Computed values

According to r²SCAN+rVV10, BP (P-6m2) has a formation energy of -0.07 eV per atom. In experiments on BP (F-43m), the formation enthalpy is -115 kJ/mol (give or take 0.024, from β-rhombohedral boron and white phosphorus, at 298 K, by fluorine combustion calorimetry). At the PBE level, NaCoZr2F11 (No. 12) shows a formation energy of -3.23 eV per atom. According to PBE, In3PAs2 (No. 44) has a formation energy of -0.24 eV per atom. According to r2SCAN, Au3Ag2In2Sn3 (No. 6) has a formation energy of -0.01 eV per atom. At the PBEsol level, Nb2MoGe2Si4 (Cm) shows a formation energy of -0.46 eV per atom. At the PET-MAD-S 1.6 (machine-learned potential) level, Si5C3Ge2 (No. 44) shows a formation energy of 0.11 eV per atom. At the SevenNet-0 (machine-learned potential) level, tin(II) oxide (SnO) (No. 64) (remark: doubtful: it includes the strain energy of another functional's geometry) shows a formation energy of -1.21 eV per atom. When SnO (tetragonal, P4/nmm) is measured, the formation enthalpy is -286 kJ/mol. According to AM05, GeSiCSn (No. 156) (remark: doubtful: it includes the strain energy of another functional's geometry) has a formation energy of 0.40 eV per atom.